First-principles data

Compound  Symmetry  System  Functional  Remark  Result  measured
tetragonal Zr4RuRh  P4/mmm  -  DFT-r2SCAN  -  N(E) within ~0.2 eV of E_F 0.740 states/eV per atom; directionally averaged bare plasma frequency 3.810 eV; ab-plane unscreened plasma frequency 4.274 eV; Drude plasma energy ħω_p along the c axis 2.650 eV; orientationally averaged ρλ figure of merit 14.02 10⁻¹⁶ Ω m²; ρλ perpendicular to the c-axis 11.27 10⁻¹⁶ Ω m²  -
tetragonal NbCu2  I4/mmm  -  rMS-RPBEl  -  N(E) within ~0.2 eV of E_F 0.769 states/eV per atom  -
cubic Au3Zn  Pm-3m  -  DFT-PBEsol  -  N(E) within ~0.2 eV of E_F 0.325 states/eV per atom; Voigt–Reuss–Hill shear modulus 21.74 GPa; E_VRH 62.38 GPa; C11 176.4 GPa; C12 150.7 GPa; C44 30.88 GPa  -
hexagonal W3MoC4  P-6m2  -  LDA (VWN)  -  N(E) within ~0.2 eV of E_F 0.170 states/eV per atom  -
NaPt3B  P6/mmm  -  mBEEF  -  N(E) within ~0.2 eV of E_F 0.280 states/eV per atom  -
B19 TiAu martensite  -  (100)-plane biaxial strain: -3%, cell clamped out of plane  DFT-PBEsol  -  N(E) within ~0.2 eV of E_F 0.952 states/eV per atom; avg. Fermi velocity v_F 3.310 10⁵ m/s; spin polarization near E_F 8.90 %; largest on-site spin moment 0.310 μ_B; energy relative to the unstrained structure 36.90 meV per atom; average in-plane stress (σ_xx + σ_yy)/2 (tensile > 0) -13.27 GPa  unstrained TiAu (orthorhombic Pmma): ordered moment 0.15 μB (for Ti, neutron diffraction)
NiB  Cmcm  +4.5% shear strain between [100] and [010]  MVS  -  N(E) within ~0.2 eV of E_F 0.285 states/eV per atom; avg. Fermi velocity v_F 4.635 10⁵ m/s  -
orthorhombic BaMnSnSb  Cmcm  -  DFT-HSE06  -  N(E) within ~0.2 eV of E_F 0.264 states/eV per atom; spin polarization near E_F 0.32 %; largest on-site spin moment 4.531 μ_B  -
cubic InZn  Fd-3m  -  PBEsol+SOC  -  N(E) within ~0.2 eV of E_F 0.392 states/eV per atom  -
Ni3Sb  Pm-3m  -  DFT-PBEsol  -  N(E) within ~0.2 eV of E_F 0.898 states/eV per atom; avg. Fermi velocity v_F 2.697 10⁵ m/s  -
Ta3Nb4  I4/mmm  -  DFT-r2SCAN  -  N(E) within ~0.2 eV of E_F 1.423 states/eV per atom  -
orthorhombic MnCd3O4  Pmmm  -  DFT-r2SCAN  not the ground state  N(E) within ~0.2 eV of E_F 0.111 states/eV per atom; spin polarization near E_F 89.96 %; largest on-site spin moment 4.409 μ_B  -
tetragonal Y2RuZn  P4/mmm  -  DFT-HSE06  -  N(E) within ~0.2 eV of E_F 0.560 states/eV per atom; Voigt–Reuss–Hill shear modulus 42.89 GPa; E_VRH 109.5 GPa; C11 162.2 GPa; C12 48.66 GPa; C13 54.17 GPa  -
orthorhombic Nb3C  Cmcm  -  DFT-PBEsol  -  N(E) within ~0.2 eV of E_F 0.481 states/eV per atom; Voigt–Reuss–Hill shear modulus 106.9 GPa; E_VRH 277.7 GPa; isotropic Poisson ratio (VRH) 0.298; speed of sound (longitudinal, polycrystalline) 6.597 km s⁻¹; aggregate shear-wave velocity V_S 3.535 km s⁻¹  -
tetragonal Cu4BP  P4/mmm  -  DFT (LDA)  -  N(E) within ~0.2 eV of E_F 0.393 states/eV per atom  -
orthorhombic TaW4Mo  Cmm2  -  SCAN  -  N(E) within ~0.2 eV of E_F 0.398 states/eV per atom  -
ScNiCoIn  F-43m  on the lattice of ScIrCoIn  WC  -  N(E) within ~0.2 eV of E_F 0.575 states/eV per atom; avg. Fermi velocity v_F 3.819 10⁵ m/s; spin polarization near E_F 2.65 %; largest on-site spin moment 0.853 μ_B  -
tetragonal ZrTiZn2Cu2In2  P-4m2  -  vdW-DF3-opt2  -  N(E) within ~0.2 eV of E_F 0.511 states/eV per atom  -
Mg2NiAg  Fm-3m  -  BLYP  -  N(E) within ~0.2 eV of E_F 0.443 states/eV per atom; avg. Fermi velocity v_F 7.899 10⁵ m/s  -
orthorhombic WMoRuPt  Pmmm  in the unit cell of NbMoRuPt  DFT-HSE06  -  N(E) within ~0.2 eV of E_F 0.429 states/eV per atom; avg. Fermi velocity v_F 7.120 10⁵ m/s  -
Pd5Si  R32  -  SCAN+rVV10  -  N(E) within ~0.2 eV of E_F 0.637 states/eV per atom  -
rhombohedral Mg2RuGa3  R-3m  -  DFT-r2SCAN  -  N(E) within ~0.2 eV of E_F 0.366 states/eV per atom; directionally averaged bare plasma frequency 4.502 eV; ab-plane unscreened plasma frequency 4.717 eV; Drude plasma energy ħω_p along the c axis 4.038 eV; orientationally averaged ρλ figure of merit 15.43 10⁻¹⁶ Ω m²; ρλ perpendicular to the c-axis 14.07 10⁻¹⁶ Ω m²  -
tetragonal AgCu2InS4  I-42m  -  DFT (LDA)  -  N(E) within ~0.2 eV of E_F 0.669 states/eV per atom  -
orthorhombic Mn2B2Si  Cmmm  (001)-plane biaxial strain: -1.6%  DFT-PBEsol  -  N(E) within ~0.2 eV of E_F 0.558 states/eV per atom; energy relative to the unstrained structure 9.033 meV per atom; average in-plane stress (σ_xx + σ_yy)/2 (tensile > 0) -10.97 GPa  -